GdCr2Al20 (Fd-3m): theory against experiment

Volume. Experiment gives 16.43 Å³/atom (293 K, diffraction). Calculations give 16.08 Å³/atom with r²SCAN.